First-principles data

formula; space group; theory; remark; B0 [GPa]; measured
tantalum niobium tungsten oxide TaNb2WO8; #35; DFT (r2SCAN); -; 246; -
indium scandium zinc oxide InScZnO4; #160; DFT-PBEsol; -; 156; -
BaSrHf2O6; Fm-3m; SevenNet-l3i5 (machine-learned potential); -; 161; -
silver copper bromide AgCuBr2; #160; PET-MAD-S 1.6 (machine-learned potential); -; 39; -
Cd3Hg3Se5Te; #156; DFT-PBEsol; -; 49; -
lithium hafnium tungsten oxide Li2HfWO6; #146; PET-OMat-S (machine-learned potential); -; 128; -
yttrium scandium indium nitride YSc2InN4; #10; PET-MAD-S 1.6 (machine-learned potential); -; 176; -
ZB indium phosphide; -; GFN1-xTB (tight binding); -; 68; bulk modulus = 72.47 GPa
gadolinium ruthenium palladium silicide GdRuPdSi2; #119; DFT-PBE; -; 143; -
cubic CsCdCl3; Pm-3m; DFT (LDA); -; 44; -
lithium iron nitride LiFeN; #186; PET-OMat-S (machine-learned potential); -; 75; -
intermetallic Pt2Pd2AlZn3; #42; SevenNet-0 (machine-learned potential); doubtful: it relaxed to a cell whose proportions differ from the given one's by over 8%; 134; -
AlInGa2Sb4; Cm; MACE-MPA-0 (machine-learned potential); -; 47; -
ordered Mg0.25Cd0.5Zn0.25Te; #8; DFT-PBE; -; 37; -
ordered Ta0.25Nb0.75; #225; PET-OMAD-S (machine-learned potential); -; 154; -
tungsten ruthenium oxide WRuO4; #65; DFT-PBE; -; 250; -
indium scandium nitride In2ScN3; #36; MACE-MPA-0 (machine-learned potential); -; 113; -
intermetallic Fe2CoNi; #47; MACE-MPA-0 (machine-learned potential); -; 147; -
YLuGe2O7; #5; SevenNet-l3i5 (machine-learned potential); -; 125; -
ordered Mo0.5W0.5Si2; #65; PET-OMat-S (machine-learned potential); -; 209; -
SnSi2CGe2; #44; PET-OMAD-S (machine-learned potential); -; 91; -
Hg4TiGeSe8; #5; SevenNet-0 (machine-learned potential); -; 19; -
ordered LaMg0.5Zn0.5; #123; DFT-PBE; -; 39; -
SnSiO4; Pmmm; DFT (r2SCAN); -; 247; -
ordered In0.5Ga0.5ScO3; #8; MACE-MPA-0 (machine-learned potential); -; 121; -
Ni4As3Bi; Imm2; PET-OMat-S (machine-learned potential); doubtful: it relaxed to a cell whose proportions differ from the given one's by over 8%; 117; -
ordered In0.4Al0.6P0.2As0.8; #44; PET-OMAD-S+D3(BJ) (machine-learned potential); -; 69; -
niobium vanadium oxide NbVO5; #9; PET-OMat-S (machine-learned potential); -; 100; -
spinel cadmium thioaluminate; -; r²SCAN+rVV10; -; 91; CdAl2S4 (I-4): bulk modulus = 44.6 GPa (powder, high-pressure X-ray diffraction)
ordered TaBr2.5Cl1.5; #8; PET-OMat-S+D3(BJ) (machine-learned potential); -; 17; -
niobium tungsten carbide NbW3C4; #221; PET-MAD-S 1.6 (machine-learned potential); -; 320; -
intermetallic WCoMo2; #12; MACE-MPA-0 (machine-learned potential); -; 246; -